{"formula": "Ni₄LuAs₂", "sg": "P4₂/mnm, tetragonal", "xc": "r2SCAN", "magnetization M [μB/atom]": 0.00}
{"formula": "BeCd₄Te₅", "sg": "I4̄, tetragonal", "xc": "DD-RSH-CAM with spin-orbit coupling", "calculated band gap [eV]": 2.05}
{"formula": "Nb₈MgCa₇F₄₈", "sg": "P1̄, triclinic", "xc": "r2SCAN", "remark": "the magnetic order is undecided", "magnetization M [μB/atom]": 0.12}
{"formula": "Zn8MnTa15N32", "sg": "P1", "xc": "HSE06", "calculated band gap [eV]": 0.00}
{"formula": "ZnCdSe₂", "sg": "I4̄2d, tetragonal", "xc": "HSE06", "calculated band gap [eV]": 1.86, "experiment": "ZnCdSe2 (alloy, F-43m): band gap 2.1 eV (experimental value quoted from Adachi's 2009 compilation)"}
{"formula": "CdTa2O6", "sg": "Pbcn", "case": "face: (1 1 0)", "xc": "r2SCAN", "ΔG_O* − ΔG_OH* [eV]": 2.78, "free energy of adsorption ΔG_ads of OH [eV]": 1.37}
{"formula": "TiIrO4", "sg": "Cmmm", "case": "interstitial P", "xc": "r2SCAN", "effective volume of one added phosphorus atom [Å3]": 16.7, "change in total magnetic moment of the cell on adding one P atom [μ_B]": 0.34}
{"formula": "UNa₂GeO₆", "sg": "P4₂/m, tetragonal", "xc": "r2SCAN+rVV10", "magnetization M [μB/atom]": 0.00}
{"formula": "La3NbO7", "sg": "Cmcm", "xc": "r2SCAN", "compression modulus [GPa]": 129}
{"formula": "In₂Ca₅Sb₆", "sg": "Pbam, orthorhombic", "xc": "HSE06", "calculated minimum direct band gap [eV]": 0.65, "calculated E_g^SOC [eV]": 0.57, "experiment": "band gap 0.64 eV (orthorhombic), optical gap 0.64 eV (Ca5Ga2As6 type, optical absorption)"}
{"formula": "Ti4Zn3Al", "sg": "Pmmm", "xc": "r2SCAN+rVV10", "compression modulus [GPa]": 118}
{"formula": "GaNi₁₅Mn₄", "sg": "P4/mmm, tetragonal", "case": "Zn interstitial defect", "xc": "r2SCAN", "change in total magnetic moment of the cell on adding one Zn atom [μ_B]": 0.70}
{"formula": "alpha-quartz-type aluminum orthophosphate", "xc": "r2SCAN+rVV10", "self-trapping energy E_ST of a hole [eV]": 0.802, "separation between the STH level and the top of the valence band [eV]": 2.15}
{"formula": "In₁₆ZnCd₇Br₃₂", "sg": "C2/m, monoclinic", "xc": "HSEsol", "calculated E_g^SOC [eV]": 2.48, "calculated density [g/cm^3]": 4.92, "E_hull (compound itself excluded from the hull) [meV per atom]": 20}
{"formula": "Hg2Cd2ZnSe5", "sg": "C2", "xc": "r2SCAN", "calculated density [g/cm^3]": 6.51, "E_hull (compound itself excluded from the hull) [meV per atom]": 9, "atomization energy per atom [eV per atom]": 2.29}
{"formula": "Nb₁₂InBi₃O₃₆", "sg": "Cm, monoclinic", "xc": "r2SCANh", "calculated E_g^SOC [eV]": 3.43, "calculated density [g/cm^3]": 6.14, "E_hull (compound itself excluded from the hull) [meV per atom]": 32}
{"formula": "BaHf4N6", "sg": "Cmcm", "xc": "r2SCANh", "calculated band gap [eV]": 1.33}
{"formula": "CuAu-I AlGaAs₂", "xc": "r2SCAN", "high-frequency dielectric constant ε_∞ (r2SCAN)": 9.73}
{"formula": "Sc₃ZnN₂", "sg": "P6₃/mmc, hexagonal", "xc": "r2SCAN", "energy cost of the most favourable interchange of two atoms of different species [eV]": 2.50}
{"formula": "Al₂FeZr₆", "sg": "P6̄2m, hexagonal", "case": "(101̄0) slab", "xc": "r2SCAN+rVV10", "work function [eV]": 3.96}
{"formula": "CdLi₈", "sg": "I4/mmm, tetragonal", "xc": "r2SCAN", "compression modulus [GPa]": 17}
{"formula": "InScS₃", "sg": "P1̄, triclinic", "xc": "r2SCAN+rVV10", "formation enthalpy [eV per atom]": -1.42}
{"formula": "CaC2-type barium peroxide", "xc": "r2SCAN", "calculated minimum direct band gap [eV]": 2.69}
{"formula": "Na2HfTe3", "sg": "C2/m", "case": "(111) surface", "xc": "r2SCAN+rVV10", "γ_surf [J m⁻²]": 0.49}